| Formula | Space group | Case | Method | Remark | Result | observed |
|---|---|---|---|---|---|---|
| GaTaHfC | P-3m1 | - | rev-vdW-DF2 | doubtful: it includes the strain energy of another functional's geometry | formation energy from the elements -0.69 eV atom⁻¹ | - |
| Hg3ZnMg2Se3Te3 | Cm | - | PET-MAD-S 1.6 (machine-learned potential) | - | cell volume per atom 30.3 Å³/atom | - |
| Bi2S2Te | C2/m | uniaxially strained by -1.5% along [100] | r2SCAN+D3(BJ) | - | cell volume per atom 28.7 Å³/atom | - |
| MgCN2 | R-3m | +0.75% shear strain between [11-20] and [1-100] | r²SCAN | - | strain energy 0.105 meV atom⁻¹; shearing stress (τ) 0.412 GPa | - |
| YRb3Br6 | R-3 | - | r²SCAN | without LO-TO splitting | highest-frequency Γ mode without LO–TO splitting 186 cm^-1 | - |
| Cu3CeBi2 | P-3m1 | - | LDA | - | magnetic moment 0.15 μB per atom | - |
| Al3Pd2La | P6/mmm | - | rMS-RPBEl | - | cell volume per atom 18.7 Å³/atom | volume = 18.51 Å³/atom (diffraction) |
| ZnV2Zr3 | P4/mmm | - | LDA (VWN) | not the ground state; doubtful | density of states N(E) averaged over approximately E_F ± 0.2 eV 1.616 states/eV per atom | - |
| ZnCdCaO3 | P21/m | - | PBEsol | - | modulus of rigidity (Hill average) 50.48 GPa; Young's modulus E in the Hill approximation 135.3 GPa; Poisson's ratio from the Hill-averaged bulk and shear moduli 0.340; longitudinal sound velocity v_l (polycrystalline) 5.808 km/s; aggregate shear-wave velocity V_S 2.859 km/s | - |
| Hf3S4Se2 | Cm | - | HSE06 | - | calculated smallest direct gap 1.764 eV; harmonic mean of the directional hole effective masses 0.331 mₑ | - |
| TiLi2N2 | P-3m1 | - | r²SCAN | doubtful | ε_∞ (isotropic average) 8.826; isotropically averaged refractive index n(λ → ∞) 2.971 | - |
| AgIn4AlSe8 | P-42m | - | optB88-vdW | doubtful: the gap is so narrow that the bands may be inverted | harmonic mean of the directional hole effective masses 1.006 mₑ | - |